Computed values

## Cu₃Au₂Sn (C2/m, No. 12)
DFT-PBEsol results
formation energy from the elements: -0.03 eV per atom

## CaMg₂Sb₂ (P-3m1, No. 164), at 8 GPa
PET-OMAD-S (machine-learned potential) results
elastic constant C44: 43.82 GPa
Hill-averaged Poisson ratio: 0.292
isotropic aggregate VP: 5.108 km s⁻¹
shear sound speed (polycrystalline): 2.768 km s⁻¹
Debye temperature from elastic wave velocities: 319.2 K
experiment: CaMg2Sb2 (P-3m1) at ambient pressure: longitudinal speed of sound = 4.33 km/s (polycrystal), transverse speed of sound = 2.716 km/s (polycrystal)